First-principles data

DFT-LDA gives palladium a mean atomic volume of 14.2 Å³ per atom. When Pd (Fm-3m) is measured, the volume is 14.71 Å³/atom (diffraction).
GGA-PBEsol predicts that HfTi2N3 (P-3m1) has a mean atomic volume of 10.0 Å³ per atom.
MACE-MPA-0 (machine-learned potential) gives orthorhombic WMo₂ (Fmmm) a mean atomic volume of 15.8 Å³ per atom.
r²SCAN gives trigonal ordered GaP₀.₅As₀.₅ (P3m1) (P3m1-ordered, unlike-pair fraction 33%) a mean atomic volume of 21.5 Å³ per atom.
PET-OMat-S (machine-learned potential) predicts that rhombohedral PbSiS₃ (R3c) (uniaxial strain ε = +1% along [0001]) has a mean atomic volume of 29.0 Å³ per atom.
SCAN predicts that cubic hafnium disulphide (Fm3̄m) has a mean atomic volume of 19.7 Å³ per atom.
MS2 gives monoclinic PdNi₃Ge₂Si₂ (Pm) a mean atomic volume of 13.2 Å³ per atom.
GGA-PBE gives orthorhombic TiWO₅ (Pmn2₁) a mean atomic volume of 13.5 Å³ per atom.